formula; space group; case; method; remark; total magnetic moment per atom [Bohr magnetons per atom]; measured
Co1 La1 P3; C2/m; -; PBE; -; 0.11; -
MgCr2O4; I41/amd; +2% biaxial strain in the (001) plane; r²SCAN; -; 0.00; -
CdMnSeTe; Cm; -0.75% uniaxial strain along [100]; r²SCAN; -; 0.00; -
Cd2Mn2SeTe3; P3m1; -; r²SCAN; -; 1.25; -
Ni2 Pd1 Pt1; C2/m; uniaxial strain ε = +2% along [100]; PBEsol; -; 0.50; -
Eu2Fe17B3; R-3m; -; PBE+U; -; 0.99; -
Cd1 O4 Ru1 Sr1; I4mm; -; PBE; doubtful; 0.03; -
Mn1 O8 Sr3 V1; R3m; -; HSE06; -; 0.15; -
MnFePt2Ni4; C2/m; +0.75% uniaxial strain along [001]; RPBE; -; 1.22; -
L10 NiFe; -; initial space group Cmmm; PBEsol; -; 1.58; Fe0.5Ni0.5 (alloy, Fm-3m): saturation moment per atom = 1.56 μB (single crystal, 300 K, disordered, volume magnetization)
Fe2Co3O5; C2/m; -; r²SCAN; -; 1.70; -
Cd1 Mn5 Te6; C2/m; -; PBE; -; 1.67; -
Co1 Nb1; Pm-3m; -; rSCAN; -; 0.00; -
Co2 Mg1; P63/mmc; FM spin arrangement; WC; -; 0.69; -
Co2 Fe2 Ni3 Pd1; Pmm2; (001) in-plane biaxial strain of +3%; PBEsol; -; 1.40; -
Ba2RhVO6; Fm-3m; -; r²SCAN; -; 0.00; -
O7 Ru2 Sr3; I4/mmm; -; HSE06; -; 0.33; -
Ba3 Ga1 Mn1 O6; R-3c; -; r²SCAN; -; 0.36; -
LiTiTe2; P-3m1; -; LDA; -; 0.00; -
L12 FeNi3; -; -; WC; -; 1.20; saturation moment per atom = 1.2 μB (Cu3Au type, ordered, approximate)
Br6 Na2 Os1; Fm-3m; -; PBEsol; -; 0.22; -
Fe1 Ni2; Cmmm; -; LAK; -; 1.51; Fe1 Ni2 (alloy, Fm-3m): saturation moment per atom = 1.444 μB (2 K, SQUID)
BaFe2ZrO6; R3; -; SCAN; -; 0.00; -
Co5Ag2Cu; P3m1; -0.75% biaxial strain in the (0001) plane; PBEsol; -; 1.00; -
Ga2 Ni1 S2 Se2; C2; -; PBEsol; -; 0.27; -
Ca2 Ga1 O6 Os1; Fm-3m; -; HSEsol; not the ground state; 0.30; -
Mo1 Re1 S4; P-6m2; 3 GPa; r2SCAN+rVV10; -; 0.13; -
monoclinic MnSb2S4; C2/m; -0.75% biaxial strain in the (001) plane; r2SCAN+rVV10; -; 0.71; -
cobalt blue (CoAl2O4); -; -; r²SCAN; not the ground state; 0.43; -
S2 Se2 V1 Zr1; Pm; uniaxial strain ε = +2% along [001]; LDA; -; 0.15; -
Co3 Ir1 Si4; Pm; at the lattice parameters of IrPd3Si4; LDA; -; 0.00; -
Mn2 O7 Si1 Te1; Cm; -; PBEsol; -; 0.73; -